| formula | space group | case | functional | remark | result | measured |
|---|---|---|---|---|---|---|
| Hf3Zr3As3P2N | Cm | - | N12 | - | density of states within about 0.4 eV of the Fermi energy 0.173 states/eV per atom; enthalpy of mixing ΔH_mix from the R3m end members HfZrAsP and HfZrAsN 37.09 meV per atom | - |
| Ti2VSi2 | P4/mbm | uniaxially strained by -0.5% along [110] | LDA (VWN) | - | density of states within about 0.2 eV of the Fermi energy 0.558 states/eV per atom | - |
| TiHfAu | P4/nmm | - | SevenNet-0 (machine-learned potential) | doubtful: it relaxed to a cell whose proportions differ from the given one's by over 8% | cell volume per atom 18.9 Å³/atom | - |
| Ir5Pt | Cmmm | +2% (001) biaxial strain, out-of-plane dimension fixed | PET-MAD-S 1.6 (machine-learned potential) | - | energy relative to the unstrained structure 21.68 meV per atom; ⟨σ_∥⟩ (tension positive) 11.52 GPa | - |
| Ba4N2BrI | R-3m | - | r2SCAN meta-GGA | - | directionally averaged hole effective mass (harmonic mean) 1.614 m_e | - |
| ZnHg4SSeTe3 | Cm | - | optPBE-vdW | - | heat of formation -0.18 eV per atom | - |
| zinc-blende MgTe | - | uniaxially strained by -3.6% along [001] | r2SCAN meta-GGA | - | computed band gap 3.03 eV | unstrained MgTe (F-43m): band gap 3.6 eV |
| Mg3HgSe2Te2 | R3m | - | TM | - | heat of formation -0.81 eV per atom | - |
| Mg3Zn3HfO8 | C2/m | - | r²SCAN+D3(BJ) | - | softest optical mode frequency at q = 0 (negative if unstable) 62.48 cm-1; ⟨ε_∞⟩ 3.786; zero-frequency electronic refractive index (directional average) 1.946 | - |
| Nb4Au3 | P6/mmm | - | DFT (PBEsol) | without LO-TO splitting | maximum zone-center phonon frequency (no LO-TO splitting) 269 cm-1 | - |
| YZrCu2Sn2 | P-6m2 | - | DFT (PBEsol) | - | elastic stiffness c33 110.2 GPa; elastic stiffness c44 68.50 GPa; ν (Hill average) 0.259; longitudinal wave velocity of the polycrystalline aggregate 4.755 km s⁻¹; polycrystalline transverse sound velocity 2.712 km s⁻¹; Debye temperature from elastic constants 332.3 K | - |
| Cu2GeCl6 | R-3 | - | r²SCAN+D3(BJ) | without LO-TO splitting | maximum zone-center phonon frequency (no LO-TO splitting) 294 cm-1 | - |
| Sc2O2S | C2/c | - | DFT (PBEsol) | - | directionally averaged hole effective mass (harmonic mean) 0.840 m_e; shear modulus (VRH average) 44.53 GPa; E_Hill 121.0 GPa; ν (Hill average) 0.358; longitudinal wave velocity of the polycrystalline aggregate 7.331 km s⁻¹ | - |
| SnPt2S2Se4 | C2/m | - | r²SCAN+SOC | doubtful: it includes the strain energy of another functional's geometry | heat of formation -0.48 eV per atom | - |
| CsNaMoCl6 | P312 | - | SevenNet-0 (machine-learned potential) | doubtful: it relaxed to a cell whose proportions differ from the given one's by over 8% | heat of formation -1.46 eV per atom | - |
| ZnSnBi2 | R3m | - | DFT (PBEsol) | - | density of states within about 0.2 eV of the Fermi energy 0.159 states/eV per atom; average Fermi velocity 6.164 10⁵ m/s | - |
| Ti2SiAsTe2 | P-4m2 | - | DFT-LDA | - | cell volume per atom 19.6 Å³/atom | - |
| ScGe | Cmcm | - | PET-OMat-S (machine-learned potential) | - | cell volume per atom 19.4 Å³/atom | - |
| SrCdO2 | Pnma | - | r²SCAN+D3(BJ)-ATM | - | directionally averaged hole effective mass (harmonic mean) 1.461 m_e | - |
| GaAlBP3 | P3m1 | biaxially strained by +1.5% in the (0001) plane | r2SCAN meta-GGA | - | energy relative to the unstrained structure 5.087 meV per atom; ⟨σ_∥⟩ (tension positive) 3.063 GPa | - |
| MgBe4SSe4 | I-4m2 | - | DFT (PBEsol) | - | shear modulus (VRH average) 37.88 GPa; E_Hill 97.15 GPa; elastic stiffness c11 141.3 GPa; elastic stiffness c12 25.10 GPa; elastic stiffness c13 53.25 GPa | - |
| CsRb3Sb2F10 | Amm2 | - | DFT (PBEsol) | - | ⟨ε_∞⟩ 2.434; zero-frequency electronic refractive index (directional average) 1.560 | - |
| BeZn5Se6 | P3m1 | - | DFT-LDA | doubtful: it includes the strain energy of another functional's geometry | heat of formation -0.66 eV per atom | - |
| Sc5SbP4 | Immm | - | r2SCAN meta-GGA | - | ρ 3.888 g/cc; average nearest-neighbor distance ⟨d_NN⟩ 2.658 Å; unit-cell parameter a 3.806 Å; length of lattice vector b 5.471 Å; unit-cell parameter c 19.30 Å; mean P-site bond distance (CN = 6) 2.694 Å | - |